GaScO3 [C2/m, monoclinic]
functional: PBE
CBM effective mass: 0.43 mₑ

ordered W0.75Mo0.25Se2 [Pmm2, orthorhombic], +3% uniaxial strain along [010]
functional: GFN1-xTB (tight binding)
CBM effective mass: 0.74 mₑ

ordered Sn1.5GeSi0.5N4 [Pm, monoclinic], +1.5% uniaxial strain along [100]
functional: revTPSS
CBM effective mass: 0.18 mₑ

ordered Sr0.5Ca0.5SnO3 [Fm-3m, cubic]
functional: PBEsol
CBM effective mass: 0.21 mₑ

CsCNS [Pnma], +1% biaxial strain in the (001) plane, other dimensions held
functional: r2SCAN
CBM effective mass: 0.87 mₑ

cubic strontium titanate
functional: mBJ
CBM effective mass: 0.76 mₑ
expt.: electron mass = 1.5 mₑ (a cyclotron mass, at a low temperature, by quantum oscillations, on electron-doped single crystals)

ordered Sn0.5Si0.5O2 [P2_1/c, monoclinic], +2.4% biaxial strain in the (001) plane
functional: revPBE
CBM effective mass: 0.29 mₑ

SnSi6C7 [R3m], at 8 GPa
functional: PBEsol
CBM effective mass: 0.42 mₑ